Calculated properties

When BaSI (space group Immm) is calculated with PET-MAD-S 1.6 (machine-learned potential) (remark: without LO-TO splitting), the maximum zone-center phonon frequency (no LO-TO splitting) is 493 1/cm.

We ran HSE on CuV₂O₆ (copper(II) metavanadate) (space group P1̄) and found that its maximum local spin moment is 0.707 Bohr magnetons. When CuV2O6 (P-1) is measured, the ordered moment is 0.7 μB (triclinic, for Cu, 0 K, powder neutron diffraction with NMR extrapolation).

We ran LDA on cubic antiperovskite Sr₃SiO (remark: without LO-TO splitting) and found that its maximum zone-center phonon frequency (no LO-TO splitting) is 306 1/cm.

When Mg2C3 (space group C2/m) (+2.4% uniaxial strain along [001]) is calculated with GGA-PBEsol (remark: without LO-TO splitting), the maximum zone-center phonon frequency (no LO-TO splitting) is 1718 1/cm.

When HfZr2SnC4 (space group P3m1) is calculated with GGA-PBEsol (remark: doubtful), the ε∞ (isotropic average) is 14.36, the orientation-averaged phonon thermal conductivity at room temperature is 36.15 W m-1 K-1, the lattice contribution to the thermal conductivity normal to the c axis at room temperature is 46.71 W m-1 K-1, the c-axis component of the lattice thermal conductivity tensor at room temperature is 15.01 W m-1 K-1, the isotropic average of the lattice thermal conductivity tensor at room temperature in the absence of isotopic disorder is 41.63 W m-1 K-1 and the directionally averaged long-wavelength refractive index is 3.790.

We ran GGA-PBEsol on Ag₃Au₃H₄F₂ (space group Cm) and found that its harmonic mean of the directional hole effective masses is 0.669 mₑ.

We ran PET-OMat-S (machine-learned potential) on LiBeAs (space group P6₃/mmc) (remark: without LO-TO splitting) and found that its maximum zone-center phonon frequency (no LO-TO splitting) is 604 1/cm.

When CaAg₂Ge₂ (space group I4/mmm) (uniaxial [110] strain of +2%, laterally clamped) is calculated with r²SCAN (remark: without LO-TO splitting), the maximum zone-center phonon frequency (no LO-TO splitting) is 251 1/cm.

When CsGeF₃ (space group P2₁/m) is calculated with SevenNet-l3i5+D3(BJ) (machine-learned potential), the modulus of rigidity (Hill average) is 6.84 GPa, the Young's modulus (Voigt–Reuss–Hill average) is 17.61 GPa, the maximum zone-centre phonon frequency ω_max of the modelled cell is 474.0 1/cm, the Poisson's ratio (Voigt–Reuss–Hill average) is 0.288, the polycrystalline longitudinal sound velocity is 2.448 km s⁻¹ and the vt (polycrystal) is 1.336 km s⁻¹.

We ran rev-vdW-DF2 on NbNi3 (space group Pm-3n) and found that its calculated electronic band gap is 0.00 eV.

When ordered GeS₀.₅Te₁.₅ (space group Cm) is calculated with PET-MAD-S 1.6 (machine-learned potential) (remark: doubtful: it includes the strain energy of another functional's geometry), the formation energy from the elements is -0.10 eV atom⁻¹.

We ran HSE on YInS₂ (space group R3̄m) (with the lattice vectors of ScInS₂) and found that its calculated minimum direct band gap is 1.935 eV.

We ran PBEsol+DMFT on ScIrPdIn (space group I-4m2) and found that its maximum PM-phase persistent d-shell moment is 0.000 Bohr magnetons, its highest instantaneous on-site magnetic moment of the d electrons is 0.735 Bohr magnetons and its quasiparticle mass enhancement is 1.008.

We ran r²SCAN on Ta4C2SiGe (space group P-6m2) and found that its calculated electronic band gap is 0.00 eV.

We ran r²SCAN on NbRuCu2 (space group P4/mmm) and found that its density is 9.785 g/cc, its average distance from each atom to its closest neighbor is 2.571 Å, its lattice parameter along the a axis is 3.636 Å, its c-axis lattice parameter is 4.121 Å and its average distance from the Cu site to its 12 nearest neighbors is 2.689 Å.

When LuScAs2O8 (space group I-4) is calculated with GGA-PBEsol, the static k value is 15.4.

We ran GGA-PBEsol on NbSiSb (space group P4/nmm) and found that its V/N is 17.9 Å³ per atom.

When MgTi2O4 (space group Fd-3m) (-1% uniaxial strain along [001]) is calculated with r²SCAN, the density is 4.056 g/cc, the average distance from each atom to its closest neighbor is 1.976 Å, the d_min(O–first shell) is 1.950 Å, the longest O bond length in the first coordination shell is 2.046 Å and the average transverse strain is 0.381 %. Measurements on unstrained MgTi2O4 (spinel, Fd-3m) find a density of 4.05 g/cm³ (pycnometry).

When InGaTe₃ (space group P2₁/m) is calculated with r2SCAN+rVV10, the formation energy from the elements is -0.30 eV atom⁻¹.

When L12 VIr₃ is calculated with PET-OMAD-S (machine-learned potential) (remark: without LO-TO splitting), the maximum zone-center phonon frequency (no LO-TO splitting) is 183 1/cm.

When Mg₂CuGa₃ (space group Pmm2) is calculated with WC (remark: doubtful: it includes the strain energy of another functional's geometry), the formation energy from the elements is -0.14 eV atom⁻¹.

When Fe2Ge (space group P63/mmc) is calculated with GGA-PBEsol (remark: without LO-TO splitting), the maximum zone-center phonon frequency (no LO-TO splitting) is 301 1/cm.

When Sr2SeTe (space group P4/mmm) is calculated with GLLB-SC, the calculated minimum direct band gap is 3.837 eV.

We ran PBE0 on 1T-hafnium(IV) selenide (space group P3̄m1) (under 3 GPa pressure) and found that its calculated minimum direct band gap is 2.705 eV. As measured, HfSe2 (1T, P-3m1) at ambient pressure has a smallest direct gap of 2.02 eV (reflectivity).

When La₂SnSe (space group R3̄m) is calculated with r²SCAN, the N(E) within ~0.2 eV of EF is 0.342 states/eV per atom and the avg. Fermi velocity vF is 3.463 10⁵ m/s.

When V₅Cr (space group P4/mmm) is calculated with HISS, the lowest ω_opt(Γ) (< 0 if imaginary) is -147.0 1/cm.

When AuSn2Sb (space group R3m) is calculated with GGA-PBEsol, the elastic stiffness constant C13 is 62.44 GPa, the elastic stiffness constant C33 is 90.71 GPa, the elastic stiffness constant C44 is 22.98 GPa, the unscreened plasma energy averaged over polarisation directions is 7.151 eV, the Drude plasma frequency for light polarized in the basal plane is 6.024 eV and the ħω_p,c is 8.990 eV.

We ran LDA (VWN) on Be4SeTe3 (space group P-4m2) and found that its calculated electronic band gap is 1.82 eV.

When PtAlSi (space group P4/nmm) (with the lattice vectors of PtGaSi) is calculated with optB86b-vdW, the N(E) within ~0.2 eV of EF is 0.393 states/eV per atom.

We ran r²SCAN on La₆As₂PSb₃ (space group C2/m) and found that its N(E) within ~0.4 eV of EF is 0.128 states/eV per atom, its maximum zone-centre phonon frequency ω_max of the modelled cell is 201.4 1/cm and its alloy formation enthalpy from the R3̄m parent compounds La₂AsSb and La₂PSb is 0.975 meV per atom.

We ran GGA-PBEsol on ordered In₀.₇₅Ga₀.₂₅P₀.₅Sb₀.₅ (space group Pmm2) and found that its lowest ω_opt(Γ) (< 0 if imaginary) is 31.85 1/cm.

When ordered Hf₀.₅Zr₀.₅Mo₂ (space group F4̄3m) is calculated with r2SCAN-L, the N(E) within ~0.2 eV of EF is 0.543 states/eV per atom.